{"formula": "α-gallium sesquioxide", "sg": "R-3c", "case": "+1% (0001) biaxial strain", "xc": "PBEsol", "remark": "without LO-TO splitting", "highest-frequency Γ mode without LO–TO splitting [1/cm]": 656, "measured": "Ga2O3 (corundum, R-3c): highest zone-centre phonon 686.7 cm⁻¹ (film, Raman scattering)"}
{"formula": "Ta₅W₂C₇", "sg": "R-3m", "case": "pressure: 5 GPa", "xc": "r2SCAN", "mean atomic volume [A^3/atom]": 10.7}
{"formula": "AlTaC2", "sg": "P3m1", "xc": "PET-OMat-S (machine-learned potential)", "G_VRH [GPa]": 49.52, "Young's modulus E in the Hill approximation [GPa]": 136.8, "elastic stiffness c11 [GPa]": 283.3, "elastic stiffness c12 [GPa]": 224.4, "elastic stiffness c13 [GPa]": 113.5, "elastic stiffness c33 [GPa]": 276.9}
{"formula": "Li₈ZrO₆", "sg": "R-3", "case": "shear strain of +5.4% between the [11-20] and [1-100] directions", "xc": "HSE06@PBE", "calculated band gap [eV]": 6.90}
{"formula": "TaCuAl", "sg": "Amm2", "case": "pressure: 2 GPa", "xc": "PBEsol", "mean atomic volume [A^3/atom]": 14.0}
{"formula": "WCr₂B₃", "sg": "C2/m", "xc": "PBE", "density of electronic states g(E) within roughly 0.4 eV on either side of the Fermi level [states/eV per atom]": 0.616}
{"formula": "KSbV2O8", "sg": "R-3", "xc": "WC", "electron band mass [mₑ]": 3.03}
{"formula": "SnSi₃", "sg": "P3m1", "xc": "GFN1-xTB (tight binding)", "lowest zone-centre optic mode frequency (negative when imaginary) [1/cm]": 55.67}